Computed values

Calculations on the orthorhombic Ca2Pd2Ag(011) surface (No. 71) with r²SCAN yield a work function of 3.04 eV.
Calculations on monoclinic Cu2SiSe3 (No. 9) with r²SCAN yield a net moment of 0.00 μB/atom.
With r²SCAN, we obtain for orthorhombic BaLaGe (No. 62) a density of 5.62 g/cm³, an energy above competing phases of 55 meV/atom, a cohesive energy of 3.96 eV/atom and a states at Fermi level of 0.41 per eV per atom.
Calculations on BeCo2O4 (Pnma) with HSE yield a computed least direct gap of 3.71 eV.
Calculations on orthorhombic LiSb2AsO8 (No. 65) with r²SCAN+rVV10 yield a volume of 10.4 Å³/atom.
With HSE, we obtain for monoclinic HgCrO2F4 (No. 5) a computed least direct gap of 2.71 eV.
Calculations on Si: silicon with 1 As and 1 Sb added, and 3 Si removed, in charge state −1, structure 672dc7 with our DFT code (PBEsol) yield an energy from the start of -0.83 eV.
With r²SCAN, we obtain for orthorhombic MgNiSn (No. 62) a volume of 18.5 Å³/atom.
With r²SCAN, we obtain for LaY2Pd (Pnma) a largest atomic moment of 0.09 μB, a magnetisation of 0.09 T and a size of the spin polarisation at Fermi level of 28 %.
Calculations on tetragonal SrWS4 (No. 121) with r²SCAN+rVV10 yield a density of 4.02 g/cm³, an energy above competing phases of 121 meV/atom and a cohesive energy of 4.94 eV/atom.
Calculations on CuScO2, doped with 10^20.3 cm⁻³ Mg, grown at 1100 °C with anion share 0 and copper share 1 with VASP (PBEsol with hybrid band edges) (remark: in holes, at the solubility limit) yield a log10 of the doping limit per cm³ of 19.14.
Calculations on monoclinic NaLuO2 (No. 12) with HSE yield a computed band gap of 5.64 eV.
Calculations on Pb2AuBr5 (P21/c) with r²SCAN+rVV10 yield an energy of formation of -0.76 eV/atom.
Calculations on triclinic NiV3S6 (No. 2) with r²SCAN yield a volume of 16.7 Å³/atom.
With r²SCAN+rVV10, we obtain for the monoclinic HgV2O6(201) surface (No. 12) a surface energy of 0.46 J/m2.
With r²SCAN+rVV10, we obtain for orthorhombic NbOBr2F (No. 63) an energy of formation of -2.15 eV/atom.
With r²SCAN, we obtain for Rh4P5Te3 (R3) a volume of 17.8 Å³/atom.
With VASP (mBJ), we obtain for AlIn3P4 (thickness 0.7 um, dopant conc. 1E+15 cm-3) (remark: an upper limit) a log10 of the tunnelling current at breakdown of -20 A/cm².
Calculations on a native O interstitial (O_i) in triclinic Na9Li19Si7O28 (No. 1) with r²SCAN yield a binding energy of one added O atom of 0.20 eV and a volume that one added O atom takes up of 7.5 Å³.
Calculations on the tetragonal YNi4As2(001) surface (No. 136) (spin-paired calculation) with r²SCAN yield a work function of 4.21 eV.
With r²SCAN, we obtain for Fe2PbAs2 (Pm) a largest atomic moment of 2.92 μB, a magnetisation of 0.00 T and a lead of parallel spins over the best other order of -163.8 meV per magnetic atom.
With DD-r²SCANH with spin-orbit coupling, we obtain for tetragonal Sr3Al2O5Cl2 (No. 139) an excess of the least direct gap over the band gap by DD-r2SCANH of 0.79 eV.
In the lab, ScNi2Sn (Fm-3m) shows a volume of 15.10 Å³/atom (diffraction). Calculations on Heusler ScNi2Sn (No. 225) with r²SCAN yield a volume of 15.0 Å³/atom.
Calculations on Al3InAs4 (thickness 1 um, dopant conc. 1E+15 cm-3) with GGA-PBEsol yield an energy above the binaries of 8.6 meV per atom.